Sn2S3Te (space group P3m1) by DFT (LDA) => volume per atom 23.6 Å³ per atom
rhombohedral CB4Cl6O (space group R3m), shear strain of +3% between the [11-20] and [0001] directions by HSE06+D3 => calculated lowest direct bandgap 5.464 eV, energy relative to the unstrained structure 0.152 meV/atom, σ_shear 0.070 GPa
orthorhombic Co7Ni5 (space group Pmm2), +1% strain applied along the [001] axis by DFT-HSE06 (remark: doubtful: the cell isn't fully relaxed) => total magnetic moment per atom 1.63 μB/atom
orthorhombic ordered Cd0.2Hg0.8Se0.6S0.2Te0.2 (space group C2221), +2% biaxial strain in (010), no Poisson relaxation by HSEsol => calculated bandgap 0.00 eV
MnCl3 (space group R-3) by SOGGA => total magnetic moment per atom 1.00 μB/atom
tetragonal NiCu2Al3 (space group P4/mmm) by DFT-PBEsol => volume per atom 12.4 Å³ per atom
L12 NbRu3 by DFT-PBEsol => cell length a 3.851 Å, D_calc 11.52 g/cm^3, ⟨d_NN⟩ 2.723 Å
rhombohedral CsInS2 (space group R-3m) by LAK => E_form -1.15 eV atom⁻¹
zincblende beryllium telluride, +1.6% biaxial strain in (111), no Poisson relaxation by GFN1-xTB (tight binding) => energy relative to the unstrained structure 7.517 meV/atom, average of the two in-plane principal stresses (tension taken as positive) 3.401 GPa
cubic Fe3Pt (space group Pm-3n), 120° magnetically ordered state by AM05 => total magnetic moment per atom 0.00 μB/atom [measured: Fe3Pt (Cu3Au (L1_2) type, ordered, Pm-3m): saturation moment per atom = 2.2 μB (extrapolated to 0 K, magnetization)]
monoclinic Co2CuAl4 (space group C2/m) by MS-B86bl => DOS within ~0.2 eV of E_F 0.547 states/eV per atom, spin polarization P close to the Fermi level -40.58 %, largest atomic spin magnetic moment 1.042 Bohr magnetons
cubic Sc2Hg3Sb4 (space group P-43m), +1.2% strain applied along the [110] axis by DFT-r2SCAN => D_calc 6.793 g/cm^3, ⟨d_NN⟩ 2.856 Å, shortest center-to-vertex distance in the Sc coordination polyhedron 2.850 Å, distance from Sc to its farthest first-shell neighbor 2.869 Å, mean lateral strain ε_lat -0.456 %
monoclinic S2As2O9 (space group P21/c), external pressure of 2 GPa by DFT (LDA) => calculated lowest direct bandgap 4.427 eV
orthorhombic Nb4RhCu (space group Cmmm) by DFT-r2SCAN => volume per atom 16.5 Å³ per atom
rhombohedral Cd7STe6 (space group R3m), +1% biaxial strain in (0001), no Poisson relaxation by DFT-PBEsol => calculated bandgap 0.33 eV
tetragonal BaVMnP2 (space group I-4m2), -1.5% (001) biaxial strain by SevenNet-l3i5 (machine-learned potential) => energy relative to the unstrained structure 3.001 meV/atom, average of the two in-plane principal stresses (tension taken as positive) -1.705 GPa
rhombohedral ordered Hf1.5Zr0.5C (space group R-3m) by DFT-PBEsol => E_form -0.70 eV atom⁻¹
rhombohedral Li2CaAg2Sb2 (space group R-3m) by DFT-PBEsol => E_form -0.57 eV atom⁻¹
Ba2Ca2Sb2Se (space group I4/mmm) by DFT-HSE06 => calculated bandgap 1.04 eV
trigonal BaFeS2O8 (space group P-3m1) by vdW-DF => total magnetic moment per atom 0.33 μB/atom
O1-NiO2 (space group P-3m1), -1.6% uniaxial strain along [1-100] by optB88-vdW (remark: doubtful: it relaxed to a cell whose proportions differ from the given one's by over 8%) => volume per atom 9.9 Å³ per atom
Mn2CoInN (space group P4/mmm), +2% biaxial strain in the (001) plane by DFT-PBEsol (remark: doubtful) => energy relative to the unstrained structure 11.00 meV/atom
V6WRu (space group P4/mmm) by SevenNet-0 (machine-learned potential) => elastic stiffness constant C44 20.92 GPa, Hill-averaged Poisson ratio 0.439, polycrystalline longitudinal elastic wave velocity v_l 5.483 km/s, transverse wave speed c_T in a polycrystalline solid 1.806 km/s, Θ_D (elastic) 255.2 K
cubic Ni3AuC (space group Pm-3m), using the Ni3AuO cell parameters by DFT-HSE06 => DOS within ~0.2 eV of E_F 0.231 states/eV per atom, spin polarization P close to the Fermi level 27.28 %, largest atomic spin magnetic moment 0.328 Bohr magnetons
orthorhombic La3NdTe4Cl4 (space group Pmm2) by PET-OMat-S (machine-learned potential) => relative energy vs. I4mm ordering -0.587 meV/atom
MgCd2Zn4Te7 (space group R3m), at 2 GPa by DFT-PBEsol => volume per atom 29.2 Å³ per atom
tetragonal Ta7VAu4 (space group I4mm) by PET-OMat-S (machine-learned potential) => bulk modulus B_0 186 GPa
ZrCuGe (space group P4/nmm) by DFT-PBEsol => E_form -0.66 eV atom⁻¹
HfTiBr6 (space group P-31m), +1.5% biaxial strain in the (11-20) plane by r²SCAN+D3(BJ) (remark: doubtful: the run may have ended in a false, metastable or unconverged electronic or spin state) => shortest center-to-vertex distance in the Ti coordination polyhedron 2.608 Å, distance from Ti to its farthest first-shell neighbor 2.611 Å
MnSn2 (space group I4/mcm), +1.2% biaxial strain in the (110) plane by mBEEF => DOS within ~0.2 eV of E_F 0.649 states/eV per atom, spin polarization P close to the Fermi level -36.69 %, largest atomic spin magnetic moment 3.746 Bohr magnetons [measured: unstrained MnSn2 (I4/mcm): ordered moment = 2.33 μB (for Mn, neutron diffraction)]
tetragonal WO3 (space group P4/ncc), +1.5% uniaxial strain along [001] by WC (remark: doubtful) => harmonic average of the effective mass of holes over crystal directions 1.754 m_e
trigonal Li2SnBr6 (space group P-31m) by MACE-MPA-0+D3(BJ) (machine-learned potential) => min. optical phonon freq. at Γ (imag. as negative) 63.23 1/cm